Calculated properties

compound; symmetry; case; theory; remark; result; measured
HfTaNbC3; I4mm; neutral vacant niobium site (Va_{Nb}), 30-atom supercell, elemental reference states; PET-OMat-S (machine-learned potential); -; defect formation energy 4.64 eV; -
W3Fe3Ge2; Pmmm; -; PBEsol; -; "DOS within ~0.4 eV of E_F 0.836 states/eV per atom; spin polarization near E_F -31.17 %; largest local spin magnetic moment μ_spin 2.187 μB"; -
VMoC; I-4m2; (100)-oriented surface, 6.2 Å thick film; r²SCAN; -; γ_surf 2.27 J/m^2; -
LiSbSe2; -; chlorine substitutional on selenium (Cl_{Se}) (6-fold site) in a sheet, 1-in-16 replacement; PBEsol; doubtful; workfunction 4.50 eV; -
ε-lutetium sesquisulfide; -; (0001)-oriented surface, 6.0 Å thick film; r2SCAN+D4; -; IP 4.91 eV; -
3R-copper aluminum dioxide; -; cadmium substitutional on aluminum (Cd_{Al}), 1-in-7 replacement; HSE06; -; "computed largest energy gap near the Fermi level 2.543 eV; computed HOMO-LUMO gap 0.000 eV; total spin moment per cell 1 μB; largest local spin magnetic moment μ_spin 0.181 μB"; -
Pb4SnSe5; R-3m; (010) surface, 6.4 Å film; PBEsol; -; "mean distance to the closest neighbouring atom 2.812 angstrom; film thickness t from the outermost nuclear positions 4.269 angstrom; smallest interatomic separation 2.664 angstrom"; -
HfZrBr7Cl; P1; -; PET-MAD-S 1.6+D3(BJ) (machine-learned potential); -; atomic volume 31.7 Å^3/atom; -
AgCu2Sn; P-6m2; (11-20)-oriented surface, 8.1 Å thick film; r2SCAN+D3(BJ); doubtful: the cells may differ in a second way, such as a distortion that only some of them made, so their differences needn't come from the stated change; workfunction 3.79 eV; -
BeCdSeS; Pmm2; neutral Cu interstitial, 32-atom cell, from the pure elements; PBEsol; -; defect formation energy 2.65 eV; -
SnGeTe2; Cm; -; HSE06@PBE; -; computed electronic band gap 0.46 eV; -
RhCo2; P-3m1; (11-20)-oriented surface, 3.9 Å thick film; PBE; -; γ_surf 2.24 J/m^2; -
Pd4AsP3Br4; P1; -; LAK; doubtful: it includes the strain energy of another functional's geometry; ΔE_mix vs. P212121 PdPBr and P212121 PdAsBr -5.866 meV/atom; -
copper niobium selenide (Cu3NbSe4); P-42m; antimony substitutional on niobium (Sb_{Nb}), -3% biaxial strain in the (001) plane (indexed on the ordered cell), 1 in 4; PBEsol; -; substitutional energy 4.27 eV; -
InGa2B3N3P3; P31m; -; PET-MAD-S 1.6 (machine-learned potential); -; incompressibility 154 GPa; -
GaAlO3; R-3; (0001)-oriented surface, 8.9 Å thick film; PBE; -; computed electronic band gap 3.48 eV; GaAlO3 (alloy, R-3c): band gap = 6.45 eV (film, XPS energy-loss onset)
MoRuSi; F-43m; (110)-oriented surface, 10.2 Å thick film; r²SCAN; -; DOS within ~0.2 eV of E_F 0.553 states/eV per atom; -
Nb2AsP; Imm2; (100) surface, 6.8 Å film; revPBE; -; DOS within ~0.2 eV of E_F 0.663 states/eV per atom; -
As4P3I3; Cm; sheet, 2 layers; HSEsol; doubtful: the step to a band edge, which was taken from another method's bands, may not hold here; E_vac − E_CBM 5.48 eV; -
HfTiVN3; P3m1; (11-20) surface, 7.7 Å film; r2SCAN+rVV10; doubtful: it includes the strain energy of another functional's geometry; γ_surf 2.94 J/m^2; -
MoSeTe; R3m; sheet, 4 layers; PBE+D3(BJ); doubtful: the k-points may have missed a band edge, or a crossing of bands; E_vac − E_CBM 3.40 eV; -
WMo2; C2/m; (010)-oriented surface, 4.4 Å thick film; EAM (force field); -; γ_surf 2.31 J/m^2; -
β-trigermanium tetranitride; P63/m; (0001)-oriented surface, 7.7 Å thick film; PBE; -; IP 5.97 eV; -
HfZrGe2O8; C2; neutral fluorine interstitial defect (F_{i}), 24-atom supercell, elemental reference states; PBEsol; doubtful: it relaxed to a cell whose proportions differ from the given one's by over 8%; defect formation energy 1.51 eV; -
ZnSnI4Br2; -; sheet; PBEsol; -; "mean distance to the closest neighbouring atom 2.720 angstrom; geometric thickness (center to center of the outermost atoms) 3.409 angstrom; lattice parameter a 6.852 angstrom; lattice parameter b 12.09 angstrom; Br–neighbour distance averaged over the 2 closest atoms 2.653 angstrom; I–neighbour distance averaged over the 2 closest atoms 2.823 angstrom"; -
Ga4S3Te3; Cm; -; PBE+D3(BJ); -; ΔH_f -0.31 eV/atom; -
ScTaAlGaSi2; C2; -; PBE; -; "DOS within ~0.4 eV of E_F 0.641 states/eV per atom; ΔE_mix vs. C2 ScTaGa2Si2 and C2 ScTaAl2Si2 2.527 meV/atom"; -
ZnCd3S4; P-43m; neutral interstitial cadmium (Cd_{i}), 32-atom supercell, elemental reference states; r²SCAN; -; defect formation energy 2.77 eV; -
GeSnSTe; Amm2; 2D slab, 1 monolayer; HSE06; -; computed minimum direct band gap 1.007 eV; -
Zn2SSe; R3m; (11-20)-oriented surface, 7.9 Å thick film; HSE06; -; computed minimum direct band gap 3.191 eV; -
Hf5N5O2; C2/m; neutral vacant hafnium site (Va_{Hf}) (next to 5 N and 1 O), 36-atom supercell, elemental reference states; PBE; -; defect formation energy 5.83 eV; -
TiCrP; P-62m; (10-10)-oriented surface, 11.0 Å thick film; PBEsol; doubtful; γ_surf 2.86 J/m^2; -